DFT results

With MACE-MPA-0 (machine-learned potential), we obtain for ordered LaAl0.5Ga0.5O3 [R-3] an energy of formation of -3.15 eV per atom.
With r²SCAN+SOC, we obtain for BaTl2Te4 [Cccm] (remark: doubtful: it includes the strain energy of another functional's geometry) an energy of formation of -0.73 eV per atom.
Calculations on HPbOI [C2/m] with optB86b-vdW yield a volume of 21.4 Å³ per atom. In the lab, HPbOI (Pnma) shows a volume of 21.56 Å³/atom (diffraction).
Calculations on CdRh5 [P4/mmm] with PBEsol yield an energy of formation of 0.02 eV per atom.
With r²SCAN+D3(BJ), we obtain for LaAuSTe [R-3m] a density of states within about 0.2 eV of the Fermi level of 0.023 states/eV per atom.
With rev-vdW-DF2, we obtain for As2S2Te [R3m] a mean electron mass of 0.22 electron masses.
Calculations on VLiNaKS4 [I-4] with SevenNet-l3i5 (machine-learned potential) (remark: without LO-TO splitting) yield a top optical phonon of 469 cm⁻¹.
Calculations on Na2MgBrClI2 [Immm] with PET-MAD-S 1.6+D3(BJ) (machine-learned potential) (remark: without LO-TO splitting) yield a top optical phonon of 362 cm⁻¹.